Computed values

Formula & Space group & System & Method & Volume [Å³ per atom] & experiment \\
\hline
Ti5VC3N3 & P3m1 & - & HISS & 9.3 & - \\
Hf$_2$Si & I4/mcm & - & PET-OMAD-S (machine-learned potential) & 18.2 & - \\
V$_2$ZrC$_2$ & R$\bar{3}$m & - & r²SCAN+SOC & 11.8 & - \\
SnTe3 & P4/mmm & - & PET-OMat-S (machine-learned potential) & 33.3 & - \\
Pt$_3$CoMg$_4$Sb$_4$ & P$\bar{4}$3m & - & r²SCAN-L & 20.2 & - \\
ordered TaSi$_{0.5}$Ge$_{0.5}$ & P2/m & - & N12 & 15.9 & - \\
CuRuHfSc & F$\bar{4}$3m & - & AM05 & 16.3 & - \\
ordered Cs$_{0.5}$K$_{1.5}$AuSb & Pm & - & r²SCAN+D4 & 35.6 & - \\
MoW$_2$Ta$_2$N$_5$ & P3m1 & - & PET-OMat-S (machine-learned potential) & 10.6 & - \\
NaCl$_2$ & I4/mmm & - & rev-vdW-DF2 & 26.6 & - \\
ordered KNaSe$_{0.5}$Te$_{0.5}$ & P4mm & - & PBEsol+SOC & 31.3 & - \\
AgNaPo & P4/nmm & - & SOGGA & 26.0 & - \\
Li2TeBr6 & R-3 & - & r²SCAN+rVV10 & 27.3 & - \\
AlGaB$_2$AsP$_3$ & Pm & - & GGA-PBEsol & 16.3 & - \\
CuPt$_3$Ca$_2$ & R$\bar{3}$m & - & GGA-PBEsol & 17.7 & - \\
BaSe$_2$ & C2/c & - & HSE & 33.6 & volume = 33.10 Å³/atom (diffraction) \\
fluorite-type SrCl2 & Fm-3m & -1.2% biaxial strain in the (111) plane & r²SCAN & 28.2 & unstrained SrCl2 (Fm-3m): volume = 28.23 Å³/atom (diffraction) \\
RuRhMoW & Pmmm & - & LDA & 14.1 & - \\
B$_2$NP & P3m1 & +1% biaxial strain in the (10-10) plane & optB88-vdW & 9.2 & - \\
HfRuCu4 & F-43m & - & SCAN & 12.9 & - \\
PbZr$_3$ & Cmcm & - & r²SCAN & 22.9 & - \\
RbAg2AuS2 & C2/m & - & r²SCAN & 28.5 & - \\
KHg2InSe4 & I222 & - & GGA-PBEsol & 30.1 & - \\
AlBP$_2$ & P3m1 & -2% uniaxial strain along [11-20] & r²SCAN & 15.7 & - \\